| Crystal | Symmetry | Case | experiment | Theory | Result |
|---|---|---|---|---|---|
| MgCdHgSe3 | P3m1 | - | - | PBEsol+D3(BJ) | G_Hill 13.73 GPa; Hill-averaged Young's modulus 37.99 GPa; elastic constant C11 79.38 GPa; elastic constant C12 46.49 GPa; elastic constant C13 39.73 GPa |
| copper | - | - | shear modulus 44 GPa (fcc), Young's modulus 130 GPa (fcc, 298 K), C11 168 GPa (fcc, single crystal, 298 K), C12 121.4 GPa (single crystal, 300 K), C44 75.4 GPa (single crystal, 298 K, adiabatic) | PET-OMAD-S (machine-learned potential) | G_Hill 51.66 GPa; Hill-averaged Young's modulus 139.2 GPa; elastic constant C11 185.4 GPa; elastic constant C12 135.5 GPa; elastic constant C44 83.79 GPa |
| RhNiAl2 | C2/m | - | - | PET-OMat-S (machine-learned potential) | G_Hill 48.83 GPa; Hill-averaged Young's modulus 132.0 GPa; ν (Hill average) 0.352; longitudinal wave speed cL in a polycrystal 5.670 km/s; S-wave velocity of the polycrystalline material 2.712 km/s; elastic Debye temperature θD 381.5 K |
| V3Nb3CN5 | Cm | - | - | PET-OMAD-S (machine-learned potential) | G_Hill 170.9 GPa; Hill-averaged Young's modulus 432.3 GPa; ν (Hill average) 0.265; longitudinal wave speed cL in a polycrystal 8.453 km/s; S-wave velocity of the polycrystalline material 4.781 km/s; elastic Debye temperature θD 747.3 K |
| germanium | - | - | shear modulus 55 GPa (polycrystal, 298 K), Young's modulus 128 GPa, C11 129 GPa (diamond), C12 48 GPa (single crystal, 300 K), C44 67.7 GPa (diamond structure, 298 K) | LDA | G_Hill 55.03 GPa; Hill-averaged Young's modulus 131.8 GPa; elastic constant C11 127.6 GPa; elastic constant C12 45.06 GPa; elastic constant C44 66.71 GPa |
| Ti2AlN3 | P-3m1 | - | - | PET-OMat-S (machine-learned potential) | G_Hill 176.3 GPa; Hill-averaged Young's modulus 431.3 GPa; elastic constant C11 490.4 GPa; elastic constant C12 154.4 GPa; elastic constant C13 130.1 GPa; elastic constant C33 530.3 GPa |
| Sr2TiNbO6 | P4/mmm | - | - | MACE-MPA-0 (machine-learned potential) | G_Hill 90.18 GPa; Hill-averaged Young's modulus 230.5 GPa; elastic constant C11 331.1 GPa; elastic constant C12 92.76 GPa; elastic constant C13 97.52 GPa; elastic constant C33 318.7 GPa |
| Al2PSb | P-4m2 | on the lattice of Al2AsSb | - | GGA-PBEsol | G_Hill 34.81 GPa; Hill-averaged Young's modulus 85.38 GPa; elastic constant C11 104.5 GPa; elastic constant C12 16.64 GPa; elastic constant C13 35.30 GPa |